Within LDA, a two-dimensional crystal of Mn$_{2}$Ga$_{2}$Se$_{5}$ (180°-twisted bilayer with Se directly above non-interfacial Se) is found to have a magnetic moment of 1.03 μB per atom. Within optPBE-vdW, LuScMn$_{2}$Ru$_{2}$Ge$_{4}$ (space group C222) is found to have a magnetic moment of 0.56 μB per atom. CrFePt6 (space group P4/mmm) (1 + 1 superlattice) was studied in MS-B86bl, where its magnetic moment equals 0.92 μB per atom. Within MS2, Mn$_{2}$CoAl (space group F$\bar{4}$3m) is found to have a magnetic moment of 1.98 μB per atom. As measured, it has a saturation moment per atom of 0.487 μB (inverse Heusler, arc-melted). Co$_{8}$N (space group Fm$\bar{3}$m) was studied in LDA, where its magnetic moment equals 1.22 μB per atom. Within HSE06, CrMnAsP (space group Pm) (1/1 SL) (remark: doubtful: it relaxed to a cell whose proportions differ from the given one's by over 8%) is found to have a magnetic moment of 1.74 μB per atom. Fe$_{2}$Pd$_{4}$CuAg (space group P4/mmm) (1/1 SL) was studied in LDA, where its magnetic moment equals 0.86 μB per atom. Fe3Co (space group Pmmn) was studied in HSE06 (remark: doubtful: it relaxed to a cell whose proportions differ from the given one's by over 8%), where its magnetic moment equals 2.73 μB per atom. Measurements on Fe3Co (phase not stated) find a saturation moment per atom of 2.5 μB (approximate peak value of Fe-Co alloys near this composition). HfVSe$_{4}$ (space group P$\bar{3}$m1) was studied in rVV10+SOC, where its magnetic moment equals 0.18 μB per atom. WCo$_{4}$Pt (space group F$\bar{4}$3m) was studied in HSE06, where its magnetic moment equals 0.97 μB per atom. Within WC, Mn2Co4AlGe (space group P4/mmm) (1 + 1 superlattice) is found to have a magnetic moment of 1.13 μB per atom. Within AM05, AuMnS2 (space group P2/c) is found to have a magnetic moment of 0.51 μB per atom. Zr2Mn2Co2SnPb (space group P-4m2) (1 + 1 superlattice) was studied in LDA (remark: not the ground state; doubtful: the cells may be in different spin or electronic states, so their differences needn't come from the stated change), where its magnetic moment equals 0.77 μB per atom. Cu$_{2}$AlFeS$_{4}$ (space group I$\bar{4}$) was studied in PBEsol, where its magnetic moment equals 0.54 μB per atom. MnPtS$_{4}$ (space group C2/m) was studied in r²SCAN+rVV10, where its magnetic moment equals 0.50 μB per atom. Within TM, Nd2MnReGe2 (space group P-4m2) (1 + 1 superlattice) is found to have a magnetic moment of 1.69 μB per atom. Within v2-sregTM, V$_{2}$Fe (space group I4/mmm) is found to have a magnetic moment of 0.11 μB per atom. Within PBEsol, Zr$_{4}$CoRh (space group P4/mmm) (1/1 SL) is found to have a magnetic moment of 0.07 μB per atom. Within PBEsol+SOC, Hf$_{2}$Ti$_{2}$Fe$_{3}$Ir (space group P4mm) (2/2 SL) (remark: doubtful) is found to have a magnetic moment of 0.09 μB per atom. CoNiPdInSb (space group Pmm2) (1/1 SL) was studied in GAM, where its magnetic moment equals 0.17 μB per atom. Within MS-PBEl, Mn$_{2}$CoGa (space group F$\bar{4}$3m) (remark: doubtful: the run may have ended in a false, metastable or unconverged electronic or spin state) is found to have a magnetic moment of 2.00 μB per atom. As measured, it has a saturation moment per atom of 0.495 μB (polycrystal, 5 K, SQUID). MnCoSi (space group P6$_{3}$/mmc) was studied in LDA, where its magnetic moment equals 0.75 μB per atom. LaPrS2Cl2 (space group P4mm) (1 + 1 superlattice) was studied in MGGAC, where its magnetic moment equals 0.33 μB per atom. GdScCu$_{4}$ (space group Pmna) (2/2 SL) was studied in r2SCAN, where its magnetic moment equals 1.25 μB per atom.